rigid-ion Morse (force field) predicts that Mg4GeSiO8 (F-43m) has a bulk elastic modulus of 174 GPa.
vdW-DF-C09 predicts that the tungsten rhenium sulfide WReS4 (P-6m2) (P = 6 GPa) has a density of states N(E) averaged over approximately E_F ± 0.2 eV of 0.476 states/eV per atom.
DFT (LDA) gives the silver thallium selenide AgTlSe (Pnma) a volume of 22.8 Å^3/atom. Measurements on it find a volume of 25.11 Å³/atom (diffraction).
Tersoff (force field) gives SiGe (P3m1) (+3.6% (0001) biaxial strain, out-of-plane dimension fixed) (remark: without LO-TO splitting) a highest phonon wavenumber at q = 0 (without LO–TO splitting) of 448 cm-1. As measured, Si0.5Ge0.5 (diamond-type random alloy, Fd-3m) has a highest zone-centre phonon of 490 cm⁻¹ (film, 300 K, Raman scattering).